| Compound | Symmetry | Case | expt. | Functional | Remark | Result |
|---|---|---|---|---|---|---|
| N2W | #181 | (11-20) surface, thickness t = 12.6 Å | - | r2SCAN+D3(BJ) | - | specific surface energy 2.8 J/m² |
| Al3NbNi2 | #123 | (110) surface, thickness t = 4.0 Å | - | TM | - | calculated energy gap 0.0 eV |
| CCa2Fe2NP2 | #74 | - | - | r2SCAN | - | density of states within about 0.4 eV of the Fermi energy 0.264 states/eV per atom; degree of spin polarisation around EF -2.12 %; largest local magnetic moment (spin contribution) 1.868 μ_B; alloy formation enthalpy from the P4/nmm parent compounds CaFePN and CaFePC -16.03 meV/atom |
| CrB-type SrGe | Cmcm | (001) surface, 14.5 Å film | - | r2SCAN+SOC | - | density of states within about 0.2 eV of the Fermi energy 0.212 states/eV per atom |
| BaGa2Si2 | #63 | (100) surface, thickness t = 4.3 Å | - | PBEsol | - | work function Φ 3.6 eV |
| Cl3K | #2 | - | - | GLLB-SC | - | calculated energy gap 4.3 eV |
| LaRhSn | #157 | bismuth replacing tin (BiSn), substituted fraction x = 1/9 | - | r2SCAN | - | cell parameter a 7.557 Å; unit-cell edge length c 4.221 Å; doped-site bond distance d_avg, averaged over the 12 nearest neighbours 3.230 Å; ΔV/V (per-atom volumes) 0.656 % |
| NiPt | P2/m | - | - | r2SCAN | - | atomic volume 13 Å^3/atom |
| GeSi5VW2 | #107 | (110) surface, thickness t = 9.0 Å | - | r2SCAN+SOC | - | work function Φ 4.3 eV |
| Li3O4Ta | #12 | - | Li3O4Ta (alloy, Fm-3m): band gap = 4.65 eV | PBEsol | - | calculated energy gap 2.6 eV |
| Mg2O7Ta2 | #2 | - | - | r2SCAN | - | atomic volume 13 Å^3/atom |
| Hf3Zn2 | #123 | (110) surface, thickness t = 6.8 Å | - | r2SCAN+SOC | doubtful: it includes the strain energy of another functional's geometry | specific surface energy 1.9 J/m² |
| AgLaPdSn2 | #129 | (100) surface, thickness t = 4.6 Å | - | HSE06 | - | work function Φ 4.2 eV |
| CoFe2Ni | #47 | - | - | PBEsol+DMFT | - | calculated energy gap 0.0 eV |
| Sc2FeSi2 | C2/m | (010) surface, 3.9 Å film | - | r2SCAN | - | density of states within about 0.2 eV of the Fermi energy 0.902 states/eV per atom |
| Ag2CdP2S6 | #15 | - | - | rVV10 | - | lowest optical phonon frequency at Γ (imaginary shown as negative) 19.77 cm⁻¹ |